We ran PBEsol on CsAu₂PSe₄ (No. 23) (pressure: 1.5 GPa) (remark: without LO-TO splitting) and found that its top optical phonon is 420 cm-1.
We ran MACE-MPA-0 (machine-learned potential) on Ag₂InGaS₄ (No. 82) (remark: without LO-TO splitting) and found that its top optical phonon is 313 cm-1.
We ran PET-OMAD-S (machine-learned potential) on Cd₃SnS₃Se (No. 160) (with the lattice vectors of Pb₃SnS₃Se) (remark: doubtful: a control may not isolate what it is meant to, or may not be quite as described; without LO-TO splitting) and found that its top optical phonon is 241 cm-1.
When AlB2-type magnesium diboride (No. 191) (uniaxial strain ε = +1.5% along [112̄0]) is calculated with PET-OMAD-S (machine-learned potential) (remark: without LO-TO splitting), the top optical phonon is 730 cm-1.
We ran HSE06 on Li₂CdGeS₃Se (No. 8) (remark: without LO-TO splitting) and found that its top optical phonon is 389 cm-1.
We ran r2SCAN on Ga₂Al₂N₃P (No. 156) (pressure: 5 GPa) (remark: without LO-TO splitting) and found that its top optical phonon is 744 cm-1.
When TiTa₂Nb₃ (No. 123) (uniaxial strain ε = +3% along [110]) is calculated with PBEsol (remark: without LO-TO splitting), the top optical phonon is 213 cm-1.
When ditantalum silicide (Ta₂Si) (No. 140) ((110) in-plane biaxial strain of -2.4%) is calculated with HSE06 (remark: without LO-TO splitting), the top optical phonon is 486 cm-1.
When Fr₂MoOI₅ (No. 107) (uniaxial strain ε = -3% along [110]) is calculated with PBEsol (remark: not the ground state; without LO-TO splitting), the top optical phonon is 961 cm-1.
When Cu₃AsS₄ (No. 215) (+2% [110] uniaxial strain, lateral dimensions fixed) is calculated with r2SCAN (remark: without LO-TO splitting), the top optical phonon is 317 cm-1.
We ran HSE06 on cubic titanium carbide (uniaxial strain ε = +0.5% along [110]) (remark: without LO-TO splitting) and found that its top optical phonon is 528 cm-1.
When ordered Sn₀.₃₇₅Ge₀.₂₅Si₀.₃₇₅ (No. 156) (pressure: 1.5 GPa) is calculated with r2SCAN (remark: without LO-TO splitting), the top optical phonon is 381 cm-1.
We ran PBEsol on Sr₂AuN (No. 166) (remark: without LO-TO splitting) and found that its top optical phonon is 366 cm-1.
We ran HSE06 on CdPbF6 (R-3) (+1.5% biaxial strain in the (0001) plane) (remark: doubtful: it relaxed to a cell whose proportions differ from the given one's by over 8%; without LO-TO splitting) and found that its top optical phonon is 574 cm-1.
We ran rVV10 on ordered HfS₀.₅Se₁.₅ (No. 2) (with the lattice vectors of Ti₂SSe₃) (remark: without LO-TO splitting) and found that its top optical phonon is 315 cm-1.
When TaCoRh₂ (No. 123) is calculated with HISS (remark: without LO-TO splitting), the top optical phonon is 281 cm-1.
When Cd2MnI5Cl (Cm) (+1.5% uniaxial strain along [100]) is calculated with r²SCAN+rVV10 (remark: without LO-TO splitting), the top optical phonon is 194 cm-1.
When r-BN (R3m) (-1% biaxial strain in the (0001) plane) is calculated with GFN1-xTB (tight binding) (remark: without LO-TO splitting), the top optical phonon is 1316 cm-1. In experiments on unstrained BN (rhombohedral, ABC stacking, R3m), the highest zone-centre phonon is 1366 cm⁻¹ (powder, Raman spectroscopy).
We ran HSE06 on BaPd₂Sn (No. 166) (with the lattice vectors of BaRh₂Sn) (remark: without LO-TO splitting) and found that its top optical phonon is 203 cm-1.
When CdHfN₂ (No. 122) is calculated with r2SCAN (remark: without LO-TO splitting), the top optical phonon is 771 cm-1.
When O3-nickel dioxide is calculated with MACE-MPA-0+D3(BJ) (machine-learned potential) (remark: without LO-TO splitting), the top optical phonon is 607 cm-1.
We ran PBEsol on VMo₃ (No. 225) (remark: without LO-TO splitting) and found that its top optical phonon is 279 cm-1.
When YInSe₂ (No. 166) is calculated with SOGGA (remark: without LO-TO splitting), the top optical phonon is 205 cm-1.
We ran PBEsol on ordered W₀.₅Mo₀.₅O₃ (No. 160) (remark: without LO-TO splitting) and found that its top optical phonon is 1041 cm-1.
We ran PBEsol on BaCdSn (No. 194) (remark: without LO-TO splitting) and found that its top optical phonon is 154 cm-1.
When Ta₂V₂WFe (No. 99) is calculated with r2SCAN (remark: doubtful; without LO-TO splitting), the top optical phonon is 301 cm-1.
When LiAgB2Te4 (I-4) is calculated with HSE06 (remark: without LO-TO splitting), the top optical phonon is 552 cm-1.
We ran LDA on GeSi₆C (No. 156) (remark: without LO-TO splitting) and found that its top optical phonon is 644 cm-1.
When ZrCr₂SiC₄ (No. 156) is calculated with PBEsol (remark: without LO-TO splitting), the top optical phonon is 701 cm-1.
When CdTlAs₃O₆ (No. 146) is calculated with HSE06 (remark: without LO-TO splitting), the top optical phonon is 834 cm-1.
When Nb₄C₂PS (No. 187) is calculated with SevenNet-l3i5 (machine-learned potential) (remark: without LO-TO splitting), the top optical phonon is 502 cm-1.
We ran HSE06 on KCoO₂ (No. 129) ((001) in-plane biaxial strain of -1%) (remark: not the ground state; without LO-TO splitting) and found that its top optical phonon is 809 cm-1.